Calculated properties

HfZrTiSe$_6$ [Cm, no. 8] by PBE+D3(BJ) => volume per atom 23.0 Å³ per atom
HfZrO4 [Pc], (010) surface, 10.1 Å film by DFT (LDA) => EA 3.88 eV
Al3InPAs3 [Amm2] by DFT (r2SCAN) (remark: doubtful: it includes the strain energy of another functional's geometry) => E$_{mix}$ (ref. In$_4$PAs$_3$ and Al$_4$PAs$_3$, both Amm2) 9.305 meV per atom
NbS2, Cl substituting for S in a sheet, 1 in 24 by GFN1-xTB (tight binding) => mean density of states in a window of roughly ±0.4 eV centred on E$_F$ 0.781 states/eV per atom
Sn4Si4C5Ge3 [Pm], B substituting for C (next to 2 Si and 2 Sn), 1 in 10 by DFT (r2SCAN) => mean density of states in a window of roughly ±0.4 eV centred on E$_F$ 0.085 states/eV per atom
In$_3$As$_2$Sb(100) [I$\bar{4}$m2, no. 119], 8.8 Å thick by PET-OMat-S (machine-learned potential) => surface energy γ 0.40 J m⁻²
In$_4$TeSe$_2$S [P3m1, no. 156], neutral In monovacancy (site 2 of 4), cell size N$_{atoms}$ = 32 by PBE+D3(BJ) (remark: doubtful: the moment doesn't fit the electron count, so bands are partly filled on this k-mesh) => net μ$_{spin}$ per cell 0.556 μB, largest single-site spin moment (m$_{max}$) 0.040 μB
HfNb$_2$C$_3$(100) [C2/m, no. 12], 14.4 Å thick by DFT (PBE) => E$_{vac}$ − E$_F$ 3.55 eV
caesium nickel chloride(11$\bar{2}$0) [P6$_3$/mmc, no. 194], 7.1 Å thick by vdW-DF2 => largest single-site spin moment (m$_{max}$) 1.428 μB
InGaSeTe [P3m1, no. 156], atomically thin sheet, 2L by PBE+D3 => effective mass of electrons 0.13 m₀
ScGe2NbO8 [I-4], Sb substituting for Ge (site 1 of 2), 1 in 4 by MACE-MPA-0 (machine-learned potential) => substitution energy E$_{sub}$ 1.03 eV
NiSi2 [Fm-3m], (111) surface, 12.6 Å film by DFT (PBE) => mean NN distance 2.336 Å, slab thickness d between the centres of the outermost atoms 10.77 Å, separation of the closest pair of atoms 2.318 Å
SnSb$_2$Se$_2$Te$_2$ [R3m, no. 160], atomically thin sheet, 2L by rev-vdW-DF2 (remark: doubtful) => E$_{vac}$ − E$_F$ 4.29 eV
Ti$_2$CrN$_3$ [Immm, no. 71] by PET-OMat-S (machine-learned potential) => incompressibility 241 GPa
CaCo$_2$P$_2$(100) [I4/mmm, no. 139], 5.7 Å thick by CHGNet 0.3.0 (machine-learned potential) => surface energy γ 0.97 J m⁻²
Mg$_2$Li$_3$NiIn$_2$ [P$\bar{4}$m2, no. 115] by SevenNet-l3i5 (machine-learned potential) => polycrystalline shear modulus in the Voigt-Reuss-Hill approximation 16.89 GPa, Hill-averaged Young's modulus 44.61 GPa, highest Gamma-point phonon wavenumber of the calculated cell 383.6 cm-1, E$_{mix}$ (ref. MgNi$_2$In and MgLi$_2$In, both Fm$\bar{3}$m) -15.34 meV per atom, ν (Hill average) 0.320, polycrystalline longitudinal sound velocity 3.877 km/s
FeSi-type RuSi [P213], (001) surface, 4.7 Å film by WC (remark: doubtful: it includes the strain energy of another functional's geometry) => surface energy γ 2.26 J m⁻²
GaAl$_3$PAs$_3$ [R3m, no. 160] by DFT (PBE) => lattice parameter a 4.016 Å, unit-cell edge length c 39.34 Å
calcium wolframate [I4$_1$/a, no. 88] by PET-OMat-S (machine-learned potential) => volume per atom 13.6 Å³ per atom; vs observed: volume = 13.03 Å³/atom (diffraction)
GeSi$_3$H, atomically thin sheet, H → Br in the outermost H layer by DFT (r2SCAN) => IP 5.50 eV
ordered PbTe$_{0.5}$Se$_{0.5}$(110) [Pmc2$_1$, no. 26], 9.6 Å thick by DFT (LDA) => EA 4.41 eV
ordered Sn$_{0.75}$Si$_{0.25}$C [P$\bar{4}$3m, no. 215], neutral C monovacancy, cell size N$_{atoms}$ = 32 by hybrid DFT (HSE06) (remark: doubtful) => net μ$_{spin}$ per cell 0.474 μB, largest single-site spin moment (m$_{max}$) 0.068 μB
nickel gold aluminum antimonide (Ni₂AuAlSb₂) [R3m, No. 160], (11-20)-oriented surface, film thickness 4.2 Å by MACE-MPA-0 (machine-learned potential) => surface energy γ 0.75 J m⁻²
scandium orthoniobate [C2/c, no. 15] by DFT (PBE) => incompressibility 146 GPa